monoclinic Al3BiAs2O12 [C2, #5] was studied in PW91 (remark: doubtful: it includes the strain energy of another functional's geometry), where its enthalpy of formation equals -1.82 eV/atom. Within PBEsol, PbTiO3 [Pm-3m] (on the lattice of PbZrO3) is found to have an average nearest-neighbor distance of 2.238 angstrom and an average of the 6 shortest interatomic distances from the Ti site of 2.067 angstrom. Within PBEsol, zinc-blende BP [F-43m] (-1.5% uniaxial strain along [111]) is found to have a lattice parameter a of 4.503 angstrom, a mass per unit volume of 3.040 g/cm^3, an average nearest-neighbor distance of 1.937 angstrom, a minimum first-shell coordination distance d_min of P of 1.937 angstrom, a longest P–neighbour distance in the first coordination sphere of 1.954 angstrom and a mean transverse normal strain of 0.149 %. When unstrained BP (F-43m) is measured, a = 4.538 Å and the density is 2.971 g/cm³. An atomically thin sheet of AlBP2 was studied in revPBE+D3(BJ), where its calculated minimum direct band gap equals 1.760 eV. Within PBEsol, SnZnGe2N4 [Cm] is found to have a V/N of 13.4 Å^3/atom. cubic Ba2PbTiO6 [Fm-3m, #225] was studied in SevenNet-l3i5+D3(BJ) (machine-learned potential) (remark: without LO-TO splitting), where its highest optical phonon frequency at Γ equals 709 cm^-1. Within PBE+U, tetragonal Na3Mn2F7 [I4/mmm, #139] is found to have a maximum site-projected spin moment of 4.640 μB. Sb [R-3m] was studied in LDA (remark: doubtful), where its DOS within ~0.4 eV of EF equals 0.467 states/eV per atom. cubic Laves phase ZrNi2 was studied in PBEsol, where its V/N equals 13.6 Å^3/atom. Experiment gives it a volume of 13.84 Å³/atom (diffraction). Within LDA, tetragonal WCo2Al [P4/mmm, #123] is found to have a calculated band gap Eg of 0.00 eV. trigonal HfZrNbN3 [P-3m1, #164] (P-3m1 ordering, 33% unlike pairs) was studied in SCAN, where its DOS within ~0.4 eV of EF equals 0.341 states/eV per atom. Within PBE, monoclinic Pb3Ti2SnO9 [Pm, #6] (-0.8% strain applied along the [010] axis) (remark: doubtful) is found to have a CBM effective mass of 1.55 m_0. rhombohedral AuAl [R-3m, #166] was studied in PET-OMAD-S (machine-learned potential), where its V/N equals 16.4 Å^3/atom. cubic YAg3C [Pm-3m, #221] was studied in PBEsol, where its lowest optical-branch frequency at the BZ center (negative for an imaginary mode) equals -45.96 cm^-1. orthorhombic MnFePdNi9 [Amm2, #38] was studied in PBEsol, where its net magnetic moment μ equals 0.96 μB per atom. Within CHGNet 0.3.0+D3(BJ) (machine-learned potential), zinc-blende GaAs [F-43m, #216] (remark: without LO-TO splitting) is found to have a highest optical phonon frequency at Γ of 174 cm^-1. Experimentally, it has a highest zone-centre phonon of 268.2 cm⁻¹ (far-infrared ellipsometry). SnPtS2Se2 [Pm] was studied in PBE+D3(BJ), where its compression modulus equals 45 GPa. WGeO4 [P213] was studied in revPBE (remark: doubtful: it includes the strain energy of another functional's geometry), where its total-energy difference E − E_Pnna equals -24.32 meV per atom. Within PBEsol, YScGa2N4 [R-3m] is found to have a V/N of 11.0 Å^3/atom. Within PBE, hexagonal TaSi2 [P6/mmm, #191] (remark: doubtful) is found to have a DOS within ~0.2 eV of EF of 0.394 states/eV per atom and an average band velocity magnitude at EF of 9.091 10⁵ m/s. Within LDA, orthorhombic MnNiSSe [Pmc21, #26] (-0.5% strain applied along the [100] axis) is found to have a net magnetic moment μ of 0.76 μB per atom. A sheet of WSSe was studied in Stillinger-Weber (force field) (remark: without LO-TO splitting), where its highest optical phonon frequency at Γ equals 483 cm^-1. trigonal PbSi4C4Sn [P3m1, #156] (keeping the GeSi4C4Sn lattice) was studied in PBE, where its average nearest-neighbor distance equals 1.951 angstrom and its average of the 4 shortest interatomic distances from the Pb site equals 2.677 angstrom. BaSnS2 [P21/c] (+1% biaxial strain in the (010) plane) was studied in PET-OMat-S (machine-learned potential), where its V/N equals 31.4 Å^3/atom. Experimentally, unstrained BaSnS2 (P21/c) has a volume of 28.57 Å³/atom (diffraction).